First-principles data

crystal & symmetry & system & theory & computed lowest direct band-gap energy E_dir [eV] & lab value \\
\hline
MgCd2SeTe2 & Cm, monoclinic & - & PBE & 0.816 & - \\
WMoSe4 & P-6m2 & +2.4% biaxial strain in the (0001) plane, other dimensions held & GLLB-SC & 1.345 & unstrained WMoSe4 (alloy, P63/mmc): smallest direct gap = 1.6 eV (80 K, reflectance) \\